First-principles data

compound & space group & system & measured & theory & mean atomic volume [Å^3/atom] \\
\hline
Na2PtGeO4 & P-3m1 & - & - & PET-OMat-S (machine-learned potential) & 14.9 \\
GaAl3As4 & P-3m1 & - & - & PBEsol & 18.4 \\
CsLiCu2Br6 & I-4m2 & at 1.5 GPa & - & r2SCAN & 26.8 \\
SrCo2P2 & I4/mmm & - & volume 16.71 Å³/atom (diffraction) & PBEsol & 15.8 \\
CuGaSTe & R3m & -2% uniaxial strain along [0001] & - & PET-MAD-S 1.6 (machine-learned potential) & 22.6 \\
ordered Mg0.25Zn0.75O & Pmm2 & at 5 GPa & - & rigid-ion Morse (force field) & 11.4 \\
Pb3WO5BrCl & Cmcm & - & - & r²SCAN+SOC & 19.1 \\
TiMoCoAu & P4mm & -1.6% biaxial strain in the (001) plane & - & PBE & 14.9 \\
trigonal tellurium & P3_121 & +1.5% uniaxial strain along [11-20] & unstrained Te (P3221): volume 33.77 Å³/atom (diffraction) & LDA & 32.3 \\
Ta3AlC2 MAX phase & - & +1.5% uniaxial strain along [0001] & unstrained Ta3AlC2 (P63/mmc): volume 13.32 Å³/atom (293 K, diffraction) & MACE-MPA-0 (machine-learned potential) & 13.2 \\
BaPbZr2O6 & P4/mmm & - & - & SevenNet-l3i5 (machine-learned potential) & 15.2 \\
B1 yttrium monosulphide & - & - & volume 20.65 Å³/atom (diffraction) & PBEsol & 20.3 \\
ordered Na0.5Li0.5Se & P-6m2 & - & - & r2SCAN & 22.6 \\
Ti3VSi2Ge2 & Pmmm & +0.8% biaxial strain in the (001) plane & - & PBE & 15.2 \\
ordered Ge0.125Si0.875C & P3m1 & +1.5% uniaxial strain along [0001] & - & GFN1-xTB (tight binding) & 11.5 \\
TiCo2Al & P4/mmm & - & - & MACE-MPA-0 (machine-learned potential) & 12.5 \\
tetragonal rutile stannic oxide & - & - & volume 11.92 Å³/atom (diffraction) & vdW-DF & 13.4 \\
MgZnGe2O6 & R3 & -2% biaxial strain in the (0001) plane & - & rigid-ion Morse (force field) & 9.5 \\
Au2PTe3I2 & Pm & +1% biaxial strain in the (001) plane & - & PBE & 30.9 \\
Sn3As4 & P6_3/m & - & - & PET-MAD-S 1.6 (machine-learned potential) & 33.0 \\
orthorhombic platinum monosilicide & - & at 6 GPa & PtSi (Pnma) at ambient pressure: volume 14.79 Å³/atom (diffraction) & LDA & 14.3 \\
SrAl3Ga & F222 & - & - & PBE+D3 & 22.0 \\
AlB3P4 & P-43m & +1.5% uniaxial strain along [111] & - & MACE-MPA-0 (machine-learned potential) & 13.5 \\
Nd2CuO4 & I4/mmm & +0.75% uniaxial strain along [001] & unstrained Nd2CuO4 (I4/mmm): volume 13.57 Å³/atom (293 K, diffraction) & MACE-MPA-0 (machine-learned potential) & 14.0 \\
Pb2TiSnO6 & Amm2 & - & - & MACE-MPA-0+D3(BJ) (machine-learned potential) & 13.3 \\
RuNiPt2 & P4/mmm & - & - & PET-OMat-S (machine-learned potential) & 14.0 \\
AlB3N4 & Imm2 & at 1.5 GPa & - & PBE+D3(BJ) & 9.5 \\
Be2SnSiN4 & I-42m & - & - & LDA & 9.4 \\
Ba2SnTiO6 & P4/mmm & started as Pmm2 & - & MACE-MPA-0 (machine-learned potential) & 13.8 \\
zirconium oxide & P4_2/nmc & +3% uniaxial strain along [001] & unstrained ZrO2 (P42/nmc): volume 11.13 Å³/atom (diffraction) & PBEsol & 11.4 \\
LuSiGeNbO8 & I-4m2 & at 4 GPa & - & rVV10 & 11.4 \\
MnFe2Ni3 & P4/mmm & -0.5% biaxial strain in the (001) plane & - & PBEsol & 10.7 \\